* scheelite-type strontium molybdate(VI) (space group I4$_{1}$/a): r2SCAN+SOC volume 15 Å³ per atom; vs lab value: volume = 14.55 Å³/atom (diffraction)
* Al$_{2}$Ca$_{2}$In (space group Immm): hybrid DFT (HSE06) volume 26 Å³ per atom
* dimagnesium silicate (Mg$_{2}$SiO$_{4}$) (space group Cmc2$_{1}$), under an applied pressure of 5 GPa: hybrid DFT (HSE06) volume 8 Å³ per atom; vs lab value: Mg2SiO4 (Pnma) at ambient pressure: volume = 10.37 Å³/atom (295 K, diffraction)
* dilead trioxide (Pb$_{2}$O$_{3}$) (space group P2$_{1}$/c): MACE-MPA-0 (machine-learned potential) volume 16 Å³ per atom; vs lab value: volume = 15.28 Å³/atom (diffraction)
* AlB2-type vanadium diboride, +3% [0001] uniaxial strain: MACE-MPA-0 (machine-learned potential) volume 8 Å³ per atom; vs lab value: unstrained VB2 (P6/mmm): volume = 7.93 Å³/atom (295 K, diffraction)
* Cd$_{2}$Pb$_{2}$SeTe$_{3}$ (space group P3m1): DFT (PBEsol) volume 38 Å³ per atom
* InSbSn (space group F-43m): hybrid DFT (HSE06) volume 31 Å³ per atom
* Al$_{6}$AsP$_{5}$ (space group C222), under an applied pressure of 3 GPa: PET-OMAD-S (machine-learned potential) volume 20 Å³ per atom
* Sc2N (space group P63mc): OFR2 volume 16 Å³ per atom
* InS$_{2}$Sc (space group R-3m): DFT (r2SCAN) volume 23 Å³ per atom
* CGeSi (space group Imm2), +3% [100] uniaxial strain: DFT (PBEsol) volume 14 Å³ per atom
* GaInPt$_{5}$ (space group P4/mmm): DFT (PBEsol) volume 16 Å³ per atom
* IrN2 (space group P21/c), -1.2% biaxial strain in the (010) plane: HISS volume 9 Å³ per atom
* Sc4NbV3Si4 (space group I-42m): MACE-MPA-0 (machine-learned potential) volume 17 Å³ per atom
* BeAg2PbSe4 (space group I-4): PET-OMat-S (machine-learned potential) volume 26 Å³ per atom
* Ba$_{2}$F$_{6}$Zn (space group P-3m1): r2SCAN+D4 volume 14 Å³ per atom
* beta-tellurium(VI) oxide, -1.6% [0001] uniaxial strain: r2SCAN+D3(BJ) volume 11 Å³ per atom; vs lab value: unstrained TeO3 (R-3c): volume = 11.35 Å³/atom (diffraction)
* lanthanum(III) phosphate (LaPO$_{4}$) (space group I4$_{1}$/a): rev-vdW-DF2 volume 12 Å³ per atom; vs lab value: LaPO4 (P21/c): volume = 12.74 Å³/atom (diffraction)
* SrCa5Te6 (space group C2/m): DFT (r2SCAN) volume 33 Å³ per atom
* AlPS$_{2}$Se$_{2}$ (space group P1): DFT (LDA) volume 23 Å³ per atom
* YGa4BN6 (space group P3m1): DFT (PBEsol) volume 11 Å³ per atom
* half-Heusler PtSbSc, -1% equibiaxial strain in (110): DFT (r2SCAN) volume 21 Å³ per atom
* AlCuIrZn (space group I-4m2): hybrid DFT (HSE06) volume 13 Å³ per atom
* Cd$_{2}$HgMgSSe$_{3}$ (space group Pm): LAK volume 29 Å³ per atom
* Cd$_{2}$P$_{3}$SbSn$_{2}$ (space group C2), +4.5% equibiaxial strain in (010): DFT (r2SCAN) volume 29 Å³ per atom
* Al$_{2}$Ga$_{4}$N$_{4}$PSb (space group Cm): DFT (r2SCAN) volume 15 Å³ per atom
* AgAuSn$_{8}$ (space group C222), -1% equibiaxial strain in (100): DFT (r2SCAN) volume 25 Å³ per atom
* gamma′-Ni3Al (space group Pm-3m), +1.2% biaxial strain in the (110) plane: EAM (force field) volume 11 Å³ per atom
* GaMg$_{2}$N$_{4}$P (space group Pmn2$_{1}$), +1.6% equibiaxial strain in (001): DFT (PBEsol) volume 11 Å³ per atom
* ZnAs2 (space group I4122): PBEsol+D3 volume 20 Å³ per atom; vs lab value: ZnAs2 (P21/c): volume = 23.29 Å³/atom (diffraction)
* Au$_{2}$In$_{3}$Sb (space group P-4m2): hybrid DFT (HSE06) volume 25 Å³ per atom
* GeKP (space group P6$_{3}$mc): MS2 volume 25 Å³ per atom